compound & space group & system & functional & remark & top zone-centre optical mode [cm-1] & expt. \\
\hline
sodium magnesium arsenide (NaMgAs) & P4/nmm & - & PBE+D3(BJ) & without LO-TO splitting & 330 & - \\
argutite (GeO₂) & - & +1% biaxial strain in the (001) plane, other dimensions held & GGA-PBEsol & without LO-TO splitting & 793 & unstrained GeO2 (rutile, P42/mnm): highest zone-centre phonon 870 cm⁻¹ (B2g Raman) \\
rutile SnO2 & P42/mnm & +3% uniaxial strain along [001] & GGA-PBEsol & without LO-TO splitting & 727 & unstrained SnO2 (P42/mnm): highest zone-centre phonon 781 cm⁻¹ (Raman) \\
lanthanum tantalum oxide (LaTaO₄) & R3̄m & - & PET-OMat-S+D3(BJ) (machine-learned potential) & without LO-TO splitting & 698 & LaTaO4 (P21/c): highest zone-centre phonon 832 cm⁻¹ (polycrystal, 97.5% dense, infrared reflectivity fit) \\